Calculated properties

rev-vdW-DF2 predicts that orthorhombic ClF5 in Cmc21 has a calculated smallest direct gap of 3.231 eV.
HSE gives N-Nb2O5 in C2/m a calculated smallest direct gap of 3.613 eV. In the lab, Nb2O5 (orthorhombic, Pbam) shows a band gap of 3.5 eV.
PBE0 predicts that monoclinic ScInGaAlAs4 in Pm (at 0.5 GPa) has a calculated smallest direct gap of 2.067 eV.
HSE06@PBE gives tetragonal HfZrO4 in P-4m2 (+2.4% biaxial strain in the (001) plane, other dimensions held) a calculated smallest direct gap of 5.989 eV.
HSE06@PBE gives an ultrathin sheet of Sb2S3 (on the lattice of Sb2Se3) a calculated smallest direct gap of 1.694 eV.
DFT-LDA gives BiNbO4 in I41/amd a calculated smallest direct gap of 3.080 eV. When BiNbO4 (P-1) is measured, the optical gap is 3.36 eV (at an unstated temperature, by diffuse reflectance, on a polycrystal).
B3PW91 predicts that orthorhombic PbZn3Se3Te in Imm2 has a calculated smallest direct gap of 2.096 eV.
r2SCAN+rVV10 gives Cu2CrSe4 in P-42m a calculated smallest direct gap of 0.285 eV.
PBE0 predicts that YRhH6 in R-3m has a calculated smallest direct gap of 3.674 eV.
SCAN gives orthorhombic Al2Se3 in Pna21 (at 1.5 GPa) a calculated smallest direct gap of 1.494 eV. Experimentally, Al2Se3 (defect wurtzite, P63mc) at ambient pressure has a band gap of 3.1 eV (300 K).
GGA-PBEsol predicts that trigonal YTiTaO6 in P-31c has a calculated smallest direct gap of 3.399 eV.
HSE gives CsGaTe2 in Ama2 a calculated smallest direct gap of 2.340 eV.
PBE0@PBE gives rhombohedral Li4NCl in R-3m (+1.5% biaxial strain in the (10-10) plane) a calculated smallest direct gap of 3.678 eV.
r2SCAN0 predicts that triclinic C18H10Cl2O2Se2 in P-1 has a calculated smallest direct gap of 2.686 eV.
HSE06@PBE predicts that monoclinic ZnHg2S2Se in C2 has a calculated smallest direct gap of 1.665 eV.
HSE predicts that tetragonal Rb2CuBr7 in I4/mmm has a calculated smallest direct gap of 1.323 eV.
HISS predicts that cubic Sr2ZrHfO6 in Fm-3m (on the lattice of Sr2ZrTiO6) has a calculated smallest direct gap of 6.121 eV.
HSE predicts that Li3BiO4 in I-43m (on the lattice of Li3NbO4) has a calculated smallest direct gap of 3.309 eV and a median optical excitation energy of 9.929 eV.
DD-PBE0 gives cubic Ag3TlZrS4 in P-43m (+1% biaxial strain in the (001) plane, other dimensions held) a calculated smallest direct gap of 3.659 eV.
RS-DDH predicts that monoclinic ZnSnGeO5 in C2/c has a calculated smallest direct gap of 4.587 eV.
GGA-PBEsol predicts that lonsdaleite (C) has a calculated smallest direct gap of 4.914 eV. As measured, C (Fd-3m) has a smallest direct gap of 7.3 eV (ultraviolet reflectance with Kramers-Kronig analysis).
B3PW91 predicts that tetragonal HfZrN2O in I4mm has a calculated smallest direct gap of 3.564 eV.
GW (G0W0 from PBE) gives Na2CO3 in P63/mmc (-1% biaxial strain in the (0001) plane) a calculated smallest direct gap of 5.941 eV.
SCAN+rVV10 gives C7H8Se in P21 a calculated smallest direct gap of 3.297 eV.
revTPSS gives La2Hf2O5Se2 in I4/mmm (+0.75% biaxial strain in the (001) plane) a calculated smallest direct gap of 1.949 eV.
sX-LDA gives trigonal CsRbTeSe in P3m1 a calculated smallest direct gap of 1.591 eV.
GGA-PBEsol predicts that hexagonal CsAcSe2 in P63/mmc has a calculated smallest direct gap of 2.446 eV.
MN12-SX gives trigonal MgGeF6 in P-31c (on the lattice of MgTiF6) a calculated smallest direct gap of 8.290 eV and a median optical excitation energy of 17.69 eV.
TASK predicts that triclinic C18H22Al2O4Se2 in P-1 (at 3 GPa) has a calculated smallest direct gap of 4.244 eV.
B3LYP gives cubic antiperovskite Ca3GeO in Pm-3m (at 1 GPa) a calculated smallest direct gap of 0.995 eV and a median optical excitation energy of 3.561 eV. Experimentally, Ca3GeO (Imma) at ambient pressure has a band gap of 0.8 eV (powder, diffuse reflectance).
r²SCAN predicts that Na2ZrSeO6 in R-3 (+2% biaxial strain in the (0001) plane, other dimensions held) has a calculated smallest direct gap of 2.172 eV.
HSE predicts that Sn4SiCGe4 in P1 (at 4 GPa) has a calculated smallest direct gap of 0.840 eV.